Simulation summary

Task: estimate the PET-OMAD-S (machine-learned potential) result for zinc blende MgTe.
Answer: G_VRH 8.99 GPa, Young's modulus (Voigt–Reuss–Hill average) 25.10 GPa, elastic modulus C11 46.53 GPa, elastic modulus C12 37.20 GPa, elastic modulus C44 13.91 GPa and VRH Poisson's ratio 0.396

Task: estimate the PET-OMat-S (machine-learned potential) result for ordered Si0.5Ge0.5 (P-6m2) (+1% uniaxial strain along [11-20]).
Answer: lowest optical phonon frequency at Γ (imaginary shown as negative) 75.32 1/cm

Task: estimate the PET-OMat-S (machine-learned potential) result for MnCo7 (P4/mmm).
Answer: mean atomic volume 11.0 Å³ per atom

Task: estimate the PBEsol result for TaNb3As2P2 (Cm) (+0.5% biaxial strain in the (001) plane).
Answer: largest P–ligand distance in the first coordination shell 2.544 angstrom and out-of-plane strain normal to (001) -0.419 %

Q: What does AM05 give for Ni3O4 (Fd-3m) (remark: doubtful)?
A: The D(E) averaged from about 0.4 eV below to about 0.4 eV above EF is 0.565 states/eV per atom, the spin polarization near the Fermi level is -46.68 % and the maximum local spin moment is 0.818 μB.

Q: What does PET-OMAD-S (machine-learned potential) give for an isolated sheet of MoTe2?
A: The heat of formation is -0.22 eV atom⁻¹.

Q: What does MACE-MPA-0 (machine-learned potential) give for MnFeCoSi (F-43m)?
A: The mean atomic volume is 11.0 Å³ per atom.

Q: What does EAM (force field) give for Pt2NiCu9 (P4/mmm) (-1% biaxial strain in the (110) plane)?
A: The energy difference ΔE with respect to the unstrained lattice is 2.046 meV atom⁻¹ and the mean in-plane normal stress in the tension-positive convention is -2.851 GPa.

Q: What does LDA give for BaSrTi2Se6 (P4/mmm) (remark: doubtful)?
A: The D(E) averaged from about 0.2 eV below to about 0.2 eV above EF is 0.363 states/eV per atom.

In experiments on Ge (Fd-3m), the Poisson's ratio is 0.27 (298 K), the longitudinal speed of sound is 5.41 km/s and the transverse speed of sound is 3.1 km/s (293 K). In experiments on Ge (diamond, Fd-3m), the Knoop hardness is 780 kgf/mm², or 7.65 GPa (300 K).
Q: What does r2SCAN give for 4H-Ge (P63/mmc)?
A: The elastic modulus C33 is 172.5 GPa, the elastic modulus C44 is 47.05 GPa, the VRH Poisson's ratio is 0.202, the theoretical Vickers hardness (Hv, empirical model) is 8.330 GPa, the longitudinal sound velocity vl (polycrystalline) is 5.294 km s⁻¹ and the polycrystalline shear wave velocity is 3.234 km s⁻¹.

Experiment gives unstrained AuCuSn2 (P-3m1) a = 4.26, c = 5.269 Å (single crystal, X-ray diffraction).
Q: What does PBE give for AuCuSn2 (P-3m1) (+0.8% biaxial strain in the (0001) plane)?
A: The unit-cell edge length a is 4.344 angstrom, the c-axis length is 5.306 angstrom, the crystallographic density Dx is 9.534 g/cm³, the mean NN distance is 2.720 angstrom, the shortest bond length from Cu to its first coordination sphere is 2.653 angstrom and the largest Cu–ligand distance in the first coordination shell is 2.787 angstrom.

Q: What does SCAN give for WMoIrPt (Pmm2) (+2% uniaxial strain along [001])?
A: The D(E) averaged from about 0.2 eV below to about 0.2 eV above EF is 0.437 states/eV per atom, the average band velocity magnitude at EF is 6.077 10⁵ m/s and the σ_uniaxial (tensile > 0) is 10.18 GPa.

Measurements on TiTe2 (P-3m1) find a volume of 26.76 Å³/atom (diffraction).
Task: estimate the PBE+D3(BJ) result for 1T-TiTe2.
Answer: mean atomic volume 25.1 Å³ per atom

Q: What does PBEsol give for ordered Sn0.5Ge0.25Si0.25 (R3m) (at 1 GPa) (remark: without LO-TO splitting)?
A: The highest Γ-point phonon frequency is 371 1/cm.

Task: estimate the MACE-MPA-0 (machine-learned potential) result for Sn2SSe (R-3m) (on the lattice of Pb2SSe).
Answer: G_VRH 19.78 GPa, Young's modulus (Voigt–Reuss–Hill average) 49.91 GPa, elastic modulus C11 58.83 GPa, elastic modulus C12 19.40 GPa, elastic modulus C13 25.58 GPa and elastic modulus C33 55.45 GPa

Task: estimate the MACE-MPA-0+D3(BJ) (machine-learned potential) result for NaLaHf2O6 (P4/mmm).
Answer: mean atomic volume 13.6 Å³ per atom

Q: What does PBE+D3(BJ) give for Hf3V2S2Se8 (P3m1)?
A: The total magnetic moment per atom is 0.14 μ_B/atom.

Task: estimate the vdW-DF result for β-MnO2 (remark: not the ground state; doubtful).
Answer: D(E) averaged from about 0.2 eV below to about 0.2 eV above EF 0.161 states/eV per atom and spin polarization near the Fermi level 96.00 %

Q: What does PBE give for an isolated sheet of MgCl2?
A: The ionization potential is 8.27 eV.

Q: What does PBEsol give for InGaAl2N4 (P-42m)?
A: The mean atomic volume is 11.8 Å³ per atom.

Q: What does PBE give for Si2CGe (P-4m2) (-3% uniaxial strain along [100], other dimensions held)?
A: The mean NN distance is 2.050 angstrom, the shortest bond length from Si to its first coordination sphere is 1.957 angstrom and the largest Si–ligand distance in the first coordination shell is 1.980 angstrom.

As measured, unstrained SiO2 (C2221) has a volume of 15.08 Å³/atom (diffraction).
Q: What does PBEsol give for orthorhombic tridymite (SiO2) (C2221) (-2% biaxial strain in the (001) plane)?
A: The mean atomic volume is 14.8 Å³ per atom.

Task: estimate the mBJ result for ZrGeO4 (I-4m2) (remark: doubtful).
Answer: hole conductivity effective mass (directional harmonic mean) 5.958 m0

Q: What does PBE give for MgLa2Ni2 (P4/mbm) (-1% biaxial strain in the (001) plane)?
A: The theoretical E_gap is 0.00 eV.